Computed values

As (Cmce); PBE+D3(BJ); V/N: 21.7 Å³/atom; vs measured: volume = 22.43 Å³/atom (diffraction)
orthorhombic W2Ag (Fmmm), -0.75% uniaxial strain along [100]; DFT-PBE; V/N: 16.6 Å³/atom
h-MgO (P63/mmc), -0.8% biaxial strain in the (11-20) plane; DFT-PBE; V/N: 11.2 Å³/atom; vs measured: unstrained MgO (Fm-3m): volume = 9.34 Å³/atom (296 K, diffraction)
tetragonal ordered Sc0.5Ga0.5N (P4/mmm); DFT-PBE; V/N: 10.8 Å³/atom